First-principles data

Compound & Space group & Case & Theory & Result & expt. \\
\hline
orthorhombic perovskite NaMgF3 & - & - & rev-vdW-DF2 & K0 71 GPa & bulk modulus 75.7 GPa (perovskite, 298 K, adiabatic, Voigt-Reuss-Hill average) \\
Bi12GeO20 & I23 & on the r2SCAN structure & r2SCAN with independent particles and G0W0's gap, at long wavelengths & refractive index 2.30; birefringence 0.000 & refractive index 2.55 \\
L12 Fe3Pt & - & - & HSE06+D3 & m_spin(Fe) 3.31 μB; m_spin(Pt) 0.29 μB & ordered moment 2.7 μB (ordered fcc, for Fe), ordered moment 0.5 μB (Cu3Au type, for Pt, 4.2 K, atomically ordered) \\
carobbiite (KF) & - & - & PET-MAD (a learned potential that was trained on r2SCAN), at its own relaxed structure and not DFT's & V/N 18.8 Å3/atom & volume 19.11 Å³/atom (diffraction) \\
yellow-phase CsSnI3 & Pnma, no. 62 & - & r2SCAN+rVV10 & V/N 43.4 Å3/atom & volume 43.59 Å³/atom (300 K, diffraction) \\
Hf2SnC MAX phase & P63/mmc, no. 194 & - & LDA & V/N 16.5 Å3/atom & - \\
3C-Ag & - & - & r2SCAN & V/N 17.3 Å3/atom & volume 17.05 Å³/atom (293 K, diffraction) \\
h-YMnO3 & P63cm, no. 185 & - & PBE+D3 & ΔHf -2.73 eV atom⁻¹ & - \\
BaCuSeF & P4/nmm, no. 129 & - & PBE+D3 & V/N 20.0 Å3/atom & - \\
fcc Cu & - & - & HSE06+D3 & isotropic shear modulus 61.6 GPa; polycrystalline Young's modulus E 164 GPa; orientation-averaged Poisson's ratio 0.330; elastic stiffness c11 197 GPa; elastic stiffness c12 142 GPa; elastic stiffness c13 142 GPa & shear modulus 46 GPa (99.90% pure), Young's modulus 125 GPa (annealed), Poisson's ratio 0.35 (fcc, 293 K), C11 168 GPa (fcc, single crystal), C12 123 GPa (fcc, single crystal, 298 K) \\
γ-CuI & F-43m, no. 216 & - & HSE06+D3 & cell parameter a 5.965 Å & a = 6.15 Å (α (zincblende), high-temperature phase, stable 440-602 C, high-temperature X-ray diffraction) \\
t-ZrO2 & - & - & r2SCAN+rVV10 & calculated bandgap 4.59 eV & band gap 5.8 eV (tetragonal) \\